DFT results

HSE06@PBE gives MoS3 (P4/ncc) a theoretical band gap of 1.6 eV.
PW91 gives a (100) slab of beta-GaLiO2 (13.5 Å thick) (remark: doubtful: it includes the strain energy of another functional's geometry) a surface energy of 1.4 J/m².
GGA-PBE predicts that Bi(Ge) in GeO4Zr (P4/nbm) (substitution level 1/4) (remark: doubtful: it includes the strain energy of another functional's geometry) has a substitution energy of 3.1 eV.
vdW-DF gives ilmenite-type ZnGeO3 (R-3) a theoretical band gap of 2.7 eV.
SevenNet-0+D3(BJ) (machine-learned potential) gives a (110) slab of β-O7Si2Y2 (C2/m) (10.8 Å thick) a surface energy of 1.2 J/m².
r2SCAN meta-GGA predicts that the (10-11) surface of PdIr (R-3m) (4.7 Å film) has a density of states within about 0.2 eV of the Fermi level of 1.290 states/eV per atom.
GGA-PBEsol predicts that a (10-10) slab of CdS (P63/mmc) (6.6 Å thick) has a surface energy of 0.5 J/m².
PBEsol+D3(BJ) predicts that a 2D sheet of S2Sb2Te (remark: doubtful: it includes the strain energy of another functional's geometry) has an energy of mixing from Sb2Te3 and Sb2S3 as such sheets of 39.44 meV/atom.
PBE+D3(BJ) predicts that tolbachite (Cl2Cu) (C2/m) has a volume of 22 Å³ per atom. When it is measured, the volume is 21.92 Å³/atom (diffraction).
DFT-LDA gives a (010) slab of CN2NbTa2 (Amm2) (13.8 Å thick) (remark: doubtful: it includes the strain energy of another functional's geometry) a surface energy of 3.8 J/m².
GGA-PBEsol gives a 2D sheet of PdS2 an electron affinity of 4.3 eV.
GGA-PBEsol predicts that ordered AlP0.5As0.5 (Pmn21) has a volume of 22 Å³ per atom.
DFT-LDA gives a 2D sheet of MoS3Se3W2 (Cm) (number of layers: 2) (remark: doubtful) an electron affinity of 3.9 eV.
GGA-PBE predicts that a (110) slab of CoCuNi (I4mm) (5.2 Å thick) (remark: doubtful: it includes the strain energy of another functional's geometry) has a surface energy of 2.4 J/m².
LAK gives neutral V(Si) in O6Si2Sn (C2/c) (calculated in a cell of 36 atoms) a net spin moment of the cell of 4 μB and a largest spin moment on one atom of 1.112 μB.
r2SCAN meta-GGA gives a (11-20) slab of Al2CS (R3m) (6.9 Å thick) an ionization energy of 5.0 eV.
HSE06@PBE predicts that ordered WS1.25Se0.75 (P1) has a theoretical widest gap near the Fermi level of 1.331 eV and a theoretical gap between filled and empty levels of 1.331 eV.
DFT-LDA predicts that a neutral Te-on-Bi antisite in Pb2Bi2Te5 (P-3m1) (36-atom cell, from the pure elements) (remark: doubtful: it includes the strain energy of another functional's geometry) has a formation energy of 1.1 eV.
DFT-LDA gives sphalerite (SZn) (remark: doubtful: it includes the strain energy of another functional's geometry) a formation energy of -0.9 eV per atom. When it is measured, the formation enthalpy is -201 kJ/mol, or -1.04 eV/atom (sphalerite, 298 K).
GGA-PBEsol gives a (0001) slab of ilmenite NiO3Ti (R-3) (9.0 Å thick) an electron affinity of 6.5 eV.
r2SCAN meta-GGA gives the (110) surface of Zr5Te4 (I4/m) (7.6 Å film) a work function of 3.6 eV.
GGA-PBEsol gives a (11-20) slab of AsGa2N (R3m) (7.2 Å thick) an electron affinity of 4.4 eV.
GGA-PBE gives neutral Rh(Zn) in O4Rh2Zn (Fd-3m) (calculated in a cell of 56 atoms) a mean outward shift of the defect site's first shell of neighbours of 0.079 Å and a largest shift of a host atom of 0.079 Å.
PBE+D3(BJ) gives BiCl4Li (C2/m) a bulk modulus of 17 GPa.